Calculated properties

PBE run on PbSiGe2 [Pmn2_1], neutral v_{Ge} defect (next to 1 Pb and 3 Si), 32-atom host supercell finished: N(E) within ~0.4 eV of E_F = 0.303 states/eV per atom
PBE run on GePb2 [I-4m2], neutral v_{Ge} defect, 30-atom host supercell finished: average nearest-neighbor outward relaxation at the defect site = -0.542 Å, largest displacement of a host atom = 0.824 Å
PET-OMAD-S (machine-learned potential) run on GaAlSbAs [I2_12_12_1] finished: Voigt–Reuss–Hill shear modulus = 33.01 GPa, isotropic Young's modulus in the Voigt–Reuss–Hill (VRH) scheme = 82.88 GPa, maximum zone-centre vibrational frequency of the computational cell = 344.0 cm^-1, enthalpy of mixing ΔH_mix from the P-4m2 end members GaAlSb2 and GaAlAs2 = 11.21 meV per atom
PBE+D3(BJ) run on CdHgPCl [R3m], ultrathin sheet, 1L finished: cleavage energy E_cl = 0.24 J/m^2
r2SCAN run on LiMnAs (100) [P4/nmm], 7.6 Å thick film (remark: not the ground state) finished: magnetization M = 1.15 μ_B/atom
LDA run on Mn3Co3AsSbP [P-6] (remark: doubtful: it includes the strain energy of another functional's geometry) finished: E_f = -0.21 eV/atom
optB88-vdW run on HfSnO4 (100) [Cmmm], 16.9 Å thick film finished: surface energy γ = 1.20 J/m^2
PBE0 run on LuYTa2O8 [C2], N_{O} defect (site 1 of 4), 12.5% N doping (remark: doubtful) finished: calculated width of the largest electronic gap close to E_F = 2.942 eV
r2SCAN run on InGa3O6 [R3] finished: V/N = 10.3 Å3/atom
PBEsol run on TaNbB2 [Amm2] finished: length of lattice vector a = 3.147 Å, cell length b = 3.270 Å, lattice parameter c = 8.664 Å, mass density = 11.01 g cm⁻³, average nearest-neighbor distance = 2.134 Å, shortest nearest-neighbor distance = 1.880 Å
LDA run on rock-salt PbSe, neutral Pb_{Se} defect, Pb-rich limit, 32-atom supercell finished: formation enthalpy = 1.36 eV
PBE run on Ba2OS [P3m1], (11-20) surface, 6.9 Å film finished: valence band maximum below the vacuum level = 3.79 eV
HSE06 run on Cd3Hg2S4Se [Cm], neutral S interstitial, 30-atom cell finished: calculated E_gap (HOMO-LUMO) = 0.894 eV
ADP (force field) run on bcc Ta (111), 3.8 Å thick film finished: surface energy γ = 3.49 J/m^2 [measured: Ta (bcc, Im-3m): mean surface energy 2.8 J/m²]
optB88-vdW run on RuCoSi2 [P2_1] finished: N(E) within ~0.2 eV of E_F = 0.628 states/eV per atom, spin polarization P close to the Fermi level = -11.21 %, largest local magnetic moment (spin contribution) = 0.499 μB
EAM (force field) run on Mg2Pb [Fm-3m] finished: V/N = 30.6 Å3/atom [measured: volume 26.62 Å³/atom (diffraction)]
PET-OMat-S (machine-learned potential) run on AgCuAl2 [P4mm] finished: V/N = 15.3 Å3/atom
HSE06@PBE run on stishovite (SiO2) [P42/mnm], under -3.6% of biaxial strain in the (001) plane finished: calculated width of the largest electronic gap close to E_F = 7.826 eV, calculated E_gap (HOMO-LUMO) = 7.826 eV [measured: unstrained SiO2 (P42/mnm): optical gap 8.75 eV (single crystal, 290 K, optical absorption threshold)]
PBE run on Ba2SrSc2S6 [I4mm] finished: m_h* (harmonic average over directions) = 0.612 m_0
vdW-DF-C09 run on CaLaAlO4 (100) [I4mm], 3.7 Å thick film finished: calculated minimum direct band gap = 3.792 eV
LDA run on Ta4NbVC4 [C2/m] finished: N(E) within ~0.4 eV of E_F = 0.381 states/eV per atom
optB88-vdW run on Ti3GeO8 [P3m1] finished: calculated band gap = 3.60 eV
HSE06 run on ZnCd3TeSe3 [R3m] finished: calculated band gap = 1.68 eV
PBEsol run on RuCoNi (11-20) [P3m1], 3.9 Å thick film (remark: doubtful: it includes the strain energy of another functional's geometry) finished: surface energy γ = 2.80 J/m^2